Computed values

TiIr3O8 (space group C2/m) (+2.4% uniaxial strain along [010]) was studied in SevenNet-l3i5 (machine-learned potential), where its energy relative to the unstrained cell equals 5.828 meV/atom and its uniaxial stress, positive in tension equals 7.397 GPa.
Within PET-OMat-S (machine-learned potential), WSnS2Te2 (space group Imm2) (-1% biaxial strain in the (100) plane) is found to have a volume of 29.4 Å³ per atom.
Within PBE+SOC, cubic GeS (space group #225) (remark: doubtful: the gap is so narrow that the bands may be crossed or inverted) is found to have a computed smallest direct gap of 0.052 eV. In experiments on GeS (Pnma), the smallest direct gap is 1.6 eV (single crystal, room-temperature absorption).
monoclinic BaO₆SrTe₂ (space group #6) was studied in DFT-LDA, where its computed smallest direct gap equals 1.902 eV.
HfNb5CN5 (space group P3m1) was studied in TPSS (remark: doubtful: it includes the strain energy of another functional's geometry), where its formation energy equals -1.14 eV per atom.
Within GGA-PBEsol, ZnO (space group R-3m) (on the lattice of NiO) is found to have a mean distance to the nearest neighbour of 2.060 Å and a mean distance from the Zn site to its 6 nearest neighbours of 2.060 Å.
Within GGA-PBEsol, trigonal ordered W₀.₅Mo₀.₅N (space group #164) (+3% uniaxial strain along [1-100]) is found to have a volume of 10.0 Å³ per atom.
Within PBE0, GeBi2S2Te2 (space group I-4m2) is found to have a computed band gap of 0.56 eV.